Simulation summary

1. Li4PCl [#166]: PBEsol average volume per atom 18.0 A^3/atom
2. TiTaC2 [R-3m]: PBE average volume per atom 10.7 A^3/atom
3. ordered In1.5Ga0.5Se1.5S1.5 [#1]: PBE average volume per atom 23.8 A^3/atom
4. La3NbO7 [#63]: PBE average volume per atom 15.2 A^3/atom [experimental value: volume 15.01 Å³/atom (diffraction)]